Computed values

Calculations on PtScLi in P21/m, no. 11 with HSE06 yield a density of electronic states g(E) within roughly 0.4 eV on either side of the Fermi level of 0.467 states/eV per atom and an ω_max(Γ) of the simulation cell of 494.7 cm⁻¹.
Calculations on Zn2PbO4 in Cmmm with PBEsol+D3(BJ) (remark: doubtful: it includes the strain energy of another functional's geometry) yield a formation energy per atom of -1.22 eV/atom.
Calculations on Al3CuRh2W2 in P4mm, no. 99 with rMS-RPBEl yield a density of electronic states g(E) within roughly 0.2 eV on either side of the Fermi level of 0.511 states/eV per atom.
Calculations on Nb2CN in Amm2 with PBEsol+DMFT yield a maximum long-time d-shell magnetic moment in the paramagnetic phase of 0.057 μB, a largest instantaneous d-electron local moment of 1.645 μB and a ratio of the quasiparticle effective mass to the band mass of 1.059.
When TiS3 (P21/m) is measured, the volume is 18.12 Å³/atom (293 K, diffraction). With HSE06+D3, we obtain for TiS3 in P21/m a mean atomic volume of 18.4 Å^3/atom.
With r²SCAN, we obtain for GaAl3InCuO8 in R3m, no. 160 (-0.5% biaxial strain in the (0001) plane) a lowest zone-center optical phonon frequency (negative if imaginary) of 87.97 cm⁻¹.
With LDA (VWN), we obtain for AlPtRhHf in I-4m2, no. 119 a density of electronic states g(E) within roughly 0.2 eV on either side of the Fermi level of 0.209 states/eV per atom and an average Fermi velocity of 3.760 10⁵ m/s.
With HSE06, we obtain for ordered ZnS0.4Se0.4Te0.2 in R3m, no. 160 a mean atomic volume of 23.0 Å^3/atom.
Calculations on ordered BeCdS1.5Se0.5 in P3m1, no. 156 with r²SCAN (remark: without LO-TO splitting) yield a highest Γ-point phonon frequency of 616 cm⁻¹.
With rVV10, we obtain for SnCd in Pm-3m, no. 221 a density of electronic states g(E) within roughly 0.2 eV on either side of the Fermi level of 0.485 states/eV per atom.
Calculations on AuAlTe2 in I-42d with MVS yield a hole conductivity effective mass (directional harmonic mean) of 0.351 m_e.
Calculations on CdCa3O4 in Pmmm, no. 47 (-1.5% biaxial strain in the (001) plane, other dimensions held) with r²SCAN yield a lowest zone-center optical phonon frequency (negative if imaginary) of 115.3 cm⁻¹, a mean clamped-ion dielectric constant of 3.921 and a zero-frequency electronic refractive index (directional average) of 1.980.
With vdW-DF-cx, we obtain for AgAu3 in Pmm2, no. 25 (at 1.5 GPa) a density of electronic states g(E) within roughly 0.2 eV on either side of the Fermi level of 0.334 states/eV per atom and an average Fermi velocity of 10.10 10⁵ m/s.
Calculations on ordered Zn0.5Hg0.5InF5 in P-1, no. 2 with LDA (remark: doubtful: it includes the strain energy of another functional's geometry) yield a formation energy per atom of -2.28 eV/atom.
With r²SCAN, we obtain for MoIr2Cu in P4/mmm a resistivity ρ at 300 K of 15.1 uOhm cm.
With r²SCAN, we obtain for SnTa2 in I4/mmm, no. 139 a lowest zone-center optical phonon frequency (negative if imaginary) of 154.1 cm⁻¹, a phonon resistivity ρph perpendicular to c at room temperature of 20.57 uOhm cm, a phonon-limited resistivity along the c axis at room temperature of 16.64 uOhm cm, an EPC constant λ of 0.306 and an electron mean free path at room temperature of 9.516 nm.